Simulation summary

| Formula | Space group | Case | Theory | Remark | Result | experiment |
|---|---|---|---|---|---|---|
| cubic cadmium(II) telluride | - | (001) plane strained biaxially by -1.5% | PET-OMAD-S (machine-learned potential) | without LO-TO splitting | top zone-centre optical mode 148 cm-1 | unstrained CdTe (F-43m): highest zone-centre phonon = 141 cm⁻¹ (Raman scattering) |
| AlB3N4 | Pm | -1% uniaxial strain along [100] | GFN1-xTB (tight binding) | - | electron effective mass m* 0.57 m₀ | - |
| BrClFe | #129 | - | SCAN | doubtful: it includes the strain energy of another functional's geometry | E$_{form}$ -0.47 eV per atom | - |
| Cd4Te3Se | P-43m | +5.4% shear strain between [001] and [110] | LDA | - | theoretical lowest direct band-gap energy E$_{dir}$ 0.313 eV | - |
| C$_{3}$Ge$_{2}$Pb$_{5}$ | #156 | under an applied pressure of 0.5 GPa | r2SCAN | - | average volume per atom 23.6 Å^3/atom | - |
| cobalt disulphide | #205 | - | PBEsol | - | net spin moment 0.27 Bohr magnetons per atom | saturation moment per atom = 0.293 μB (pyrite) |
| Zn4S3Se | Pm | - | GLLB-SC | - | theoretical lowest direct band-gap energy E$_{dir}$ 3.198 eV | - |
| beta-W-type InNb$_{3}$ | - | - | LAK | - | theoretical band-gap energy 0.00 eV | band gap = 0 eV (a metal, no gap) |
| wurtzite magnesium selenide | #186 | - | GW (G0W0@PBEsol) | - | theoretical band-gap energy 4.07 eV | MgSe (zinc blende, F-43m): band gap = 4.05 eV (300 K) |
| Mg$_{2}$O$_{2}$PY | #139 | - | PBEsol | - | E$_{form}$ -2.25 eV per atom | - |
| FeLa$_{3}$O$_{9}$Ti$_{2}$ | #123 | under an applied pressure of 16 GPa | LDA | - | cell length a 3.775 Å; c-axis length 11.14 Å; calculated density 7.447 g/cm^3; mean nearest-neighbour distance 2.004 Å | - |
| cubic ClCsO$_{4}$ | - | biaxially strained by +2.4% in the (001) plane, cell otherwise fixed | PET-MAD-S 1.6 (machine-learned potential) | without LO-TO splitting | top zone-centre optical mode 1077 cm-1 | - |
| rutile NiF2 | P42/mnm | - | PBEsol | doubtful | Voigt–Reuss–Hill shear modulus 41.02 GPa; Hill-averaged Young's modulus 111.1 GPa | shear modulus = 45.9 GPa (rutile, 300 K, Hill average from single-crystal elastic constants, ultrasonic pulse) |
| 2H-CuInO2 | P63/mmc | - | r2SCAN+D4 | - | E$_{form}$ -1.35 eV per atom | - |
| Rh$_{2}$Sn | #62 | -1% uniaxial deformation along [010] | r2SCAN | - | D(E) averaged from about 0.4 eV below to about 0.4 eV above E$_{F}$ 0.675 states/eV per atom; strain-induced change in total energy 0.328 meV per atom; uniaxial tensile stress (negative in compression) -0.979 GPa | - |
| C$_{4}$Ge$_{2}$HfSi$_{5}$ | #25 | - | PET-OMat-S (machine-learned potential) | - | Voigt–Reuss–Hill shear modulus 41.67 GPa; Hill-averaged Young's modulus 113.0 GPa | - |
| AgGaSSe | #24 | - | r2SCAN | - | hole conductivity effective mass (directional harmonic mean) 0.412 m₀ | - |
| FeGeRh | #189 | sheared by +4.5% between the [11$\bar{2}$0] and [1$\bar{1}$00] axes | PBEsol | - | D(E) averaged from about 0.2 eV below to about 0.2 eV above E$_{F}$ 0.711 states/eV per atom; spin polarization near the Fermi level -61.03 %; largest local magnetic moment (spin contribution) 2.686 Bohr magnetons; strain-induced change in total energy 4.600 meV per atom; σ$_{shear}$ 2.332 GPa | - |
| antiperovskite Ca$_{3}$OPb | #221 | - | PBEsol | - | frequency of the lowest Γ-point optical mode (negative values denote imaginary frequencies) 100.7 cm-1 | - |
| MgSSeZn | #156 | - | PBE | without LO-TO splitting | top zone-centre optical mode 334 cm-1 | - |
| 4H-ZnS | P63mc | -3% biaxial strain in the (0001) plane | PBE | - | frequency of the lowest Γ-point optical mode (negative values denote imaginary frequencies) 50.60 cm-1; relative permittivity ε$_{r}$ (electronic contribution, averaged over directions) 5.906; polarization-averaged long-wavelength refractive index 2.430; Δn (n$_{e}$ − n$_{o}$) 0.066 | unstrained ZnS (phase not stated): electronic permittivity = 5.2 (optical dielectric constant); unstrained ZnS (wurtzite, P63mc): size of the birefringence = 0.02; unstrained ZnS (β, F-43m): refractive index = 2.3 (300 K) |
| MoReS$_{3}$Se | #156 | - | LDA | - | D(E) averaged from about 0.2 eV below to about 0.2 eV above E$_{F}$ 0.407 states/eV per atom | - |
| tetradymite-type Sb$_{2}$SeTe$_{2}$ | - | (0001) plane strained biaxially by -0.8% | HSEsol | doubtful: the step to a band edge, which was taken from another method's bands, may not hold here | theoretical band-gap energy 0.00 eV | unstrained Sb2SeTe2 (R-3m): band gap = 0.34 eV (296 K, optical transmission) |
| Cd$_{4}$S$_{3}$Te | #8 | under an applied pressure of 4 GPa | PBE | - | average volume per atom 26.4 Å^3/atom | - |
| SnGe | R3m | -1.6% biaxial strain in the (0001) plane | PBEsol | - | D(E) averaged from about 0.2 eV below to about 0.2 eV above E$_{F}$ 0.114 states/eV per atom; strain-induced change in total energy 5.186 meV per atom; average in-plane normal stress (+ tensile, − compressive) -1.750 GPa | - |
| La2Ag3Cu3Al4 | Amm2 | - | vdW-DF-C09 | - | average volume per atom 18.3 Å^3/atom | - |
| ZrTaC2 | P4/mmm | - | TPSS | - | E$_{form}$ -0.88 eV per atom | - |
| hafnium(IV) sulfide | - | 2D form | HSE06 | - | electron affinity 4.90 eV | - |
| Ge$_{2}$N$_{4}$Si | #6 | - | PET-OMAD-S (machine-learned potential) | - | E$_{form}$ -0.53 eV per atom | - |
| AlLi$_{3}$SrTe$_{4}$ | #215 | (001) plane strained biaxially by +2% | LDA | - | average volume per atom 30.5 Å^3/atom | - |
| F$_{4}$InLi | #166 | - | HSE06@PBE | - | theoretical lowest direct band-gap energy E$_{dir}$ 6.252 eV | - |
| Cs5Sr2As3 | I4/mmm | - | PBE | doubtful: the gap is so narrow that the bands may be crossed or inverted | theoretical lowest direct band-gap energy E$_{dir}$ 0.115 eV | - |